compound; space group; case; measured; functional; remark; result
SbNbP2Br2; P-6m2; -; -; DFT-LDA; -; density of states within about 0.2 eV of the Fermi energy 0.557 states/eV per atom
TiTaCN; P4/mmm; -; -; LAK; -; "density of states within about 0.2 eV of the Fermi energy 0.365 states/eV per atom; Fermi velocity averaged over the Fermi surface 7.748 10⁵ m/s"
ordered W0.5Mo0.5Te2; -; sheet, +1% in-plane biaxial strain; -; PW91; -; "density of states within about 0.2 eV of the Fermi energy 0.164 states/eV per atom; elastic strain energy 3.122 meV atom⁻¹; mean in-plane 2D stress (positive = tensile) 1.225 N/m"
Ba6AgIn intermetallic; No. 187; -; -; DFT (PBEsol); doubtful; density of states within about 0.2 eV of the Fermi energy 1.440 states/eV per atom
CoFe intermetallic; No. 187; -; -; DFT-LDA; doubtful; "density of states within about 0.2 eV of the Fermi energy 1.811 states/eV per atom; Fermi velocity averaged over the Fermi surface 2.529 10⁵ m/s"
FeCoPtNi intermetallic; No. 47; -; -; revPBE; -; "density of states within about 0.2 eV of the Fermi energy 0.659 states/eV per atom; Fermi velocity averaged over the Fermi surface 3.750 10⁵ m/s; near-EF spin polarization -44.78 %; maximum site-projected spin moment 2.928 Bohr magnetons"
Ge2Ga2Te5; P-3m1; -; -; DFT-LDA; -; density of states within about 0.2 eV of the Fermi energy 0.391 states/eV per atom
BaCaNb2O6 (barium calcium niobium oxide); No. 123; -; -; WC; doubtful; density of states within about 0.2 eV of the Fermi energy 0.250 states/eV per atom
ordered NaIn0.5Al0.5; No. 216; -; -; DFT-LDA; -; "density of states within about 0.2 eV of the Fermi energy 0.215 states/eV per atom; Fermi velocity averaged over the Fermi surface 6.553 10⁵ m/s"
L10 iron palladium; -; -; ordered moment 3.01 μB (for Fe, extrapolated from room temperature to 0 K, by neutron diffraction); DFT (PBEsol); -; "density of states within about 0.2 eV of the Fermi energy 0.636 states/eV per atom; Fermi velocity averaged over the Fermi surface 4.728 10⁵ m/s; near-EF spin polarization -57.43 %; maximum site-projected spin moment 2.890 Bohr magnetons"
Pd5AlI2 (palladium aluminum iodide); -; sheet, uniaxial strain of +1.5% in the sheet plane, transverse to the shortest primitive vector; -; WC; doubtful; density of states within about 0.2 eV of the Fermi energy 0.336 states/eV per atom
Ni3Fe; Pmmn; -; Ni3Fe (Cu3Au type, Pm-3m): ordered moment 2.99 μB (for Fe, ordered state); DFT (PBE); -; "density of states within about 0.2 eV of the Fermi energy 0.891 states/eV per atom; near-EF spin polarization -62.78 %; maximum site-projected spin moment 2.816 Bohr magnetons"